First-principles data

Crystal	Symmetry	Method	Enthalpy of formation [eV per atom]	measured
intermetallic TaW2	Cmcm	PBE	-0.11	-
MnAsTe3	R-3	r2SCAN+rVV10	-0.16	-
CoTiO3	R3c	r2SCAN+U	-2.49	CoTiO3 (R-3): formation enthalpy = -1208 kJ/mol, or -2.503 eV/atom (298 K, Kubaschewski's thermochemical tables)
Mn3O5 (manganese oxide)	C2/m	r2SCAN+U	-1.85	-
Zn(SCN)2	I-4	r2SCAN	0.00	-
M2-phase vanadium dioxide	-	r2SCAN+U	-2.46	VO2 (P21/c): formation enthalpy = -715.5 kJ/mol (298 K)
MgCo2O4	Fd-3m	r2SCAN+U	-1.78	-
intermetallic Sc2Be3Ga	R-3m	r2SCAN	-0.24	-
nickel metaphosphate	P-31m	r2SCAN+U	-2.04	-
PdPtS2 (palladium platinum sulfide)	Pmmm	r2SCAN	-0.50	-
GePbS3	P21/c	r2SCAN+rVV10	-0.55	-
Na3Fe6O10 (sodium iron oxide)	C2/c	r2SCAN+U	-1.69	-